First-principles data

Task: estimate the a learned potential, at 300 K with vibrations, on a structure that the potential relaxed and DFT didn't result for Cs2 Mo3 Sb3 in #187.
Answer: MLIP atomic volume at 300 K with phonon contributions 32.08 Å³/atom

Q: What does a learned potential, at 300 K with vibrations, on a structure that the potential relaxed and DFT didn't give for Cu1 Sb3 Zr2 in #115?
A: The MLIP atomic volume at 300 K with phonon contributions is 21.81 Å³/atom.
When it is measured, the volume is 22.51 Å³/atom (diffraction).

Task: estimate the a learned potential, at 300 K with vibrations, on a structure that the potential relaxed and DFT didn't result for I1 O12 V3 Zn2 in #4.
Answer: MLIP atomic volume at 300 K with phonon contributions 10.96 Å³/atom

Task: estimate the a learned potential, at 300 K with vibrations, on a structure that the potential relaxed and DFT didn't result for CsKMg2F6 in Fm-3m.
Answer: MLIP atomic volume at 300 K with phonon contributions 13.82 Å³/atom

Task: estimate the a learned potential, at 300 K with vibrations, on a structure that the potential relaxed and DFT didn't result for Heusler DyPd2In.
Answer: MLIP atomic volume at 300 K with phonon contributions 19.04 Å³/atom
Experiment gives it a volume of 18.97 Å³/atom (diffraction).

Task: estimate the a learned potential, at 300 K with vibrations, on a structure that the potential relaxed and DFT didn't result for Ba1 Pt4 Sb12 in #204.
Answer: MLIP atomic volume at 300 K with phonon contributions 25.48 Å³/atom

Task: estimate the a learned potential, at 300 K with vibrations, on a structure that the potential relaxed and DFT didn't result for Hg4 In3 Pd2 Pr1 in #139.
Answer: MLIP atomic volume at 300 K with phonon contributions 22.61 Å³/atom

Q: What does a learned potential, at 300 K with vibrations, on a structure that the potential relaxed and DFT didn't give for Li2LaIn in Fm-3m?
A: The MLIP atomic volume at 300 K with phonon contributions is 22.29 Å³/atom.

Task: estimate the a learned potential, at 300 K with vibrations, on a structure that the potential relaxed and DFT didn't result for Be1 La1 Si2 Tc2 in #123.
Answer: MLIP atomic volume at 300 K with phonon contributions 16.64 Å³/atom

Q: What does a learned potential, at 300 K with vibrations, on a structure that the potential relaxed and DFT didn't give for anti-Th3P4-type La4Sb3?
A: The MLIP atomic volume at 300 K with phonon contributions is 31.96 Å³/atom.
In the lab, La4Sb3 (I-43d) shows a volume of 31.89 Å³/atom (diffraction).

Task: estimate the a learned potential, at 300 K with vibrations, on a structure that the potential relaxed and DFT didn't result for B2 Be1 C2 in #19.
Answer: MLIP atomic volume at 300 K with phonon contributions 7.76 Å³/atom

Q: What does a learned potential, at 300 K with vibrations, on a structure that the potential relaxed and DFT didn't give for Ag1 Al1 Zn1 in #62?
A: The MLIP atomic volume at 300 K with phonon contributions is 16.05 Å³/atom.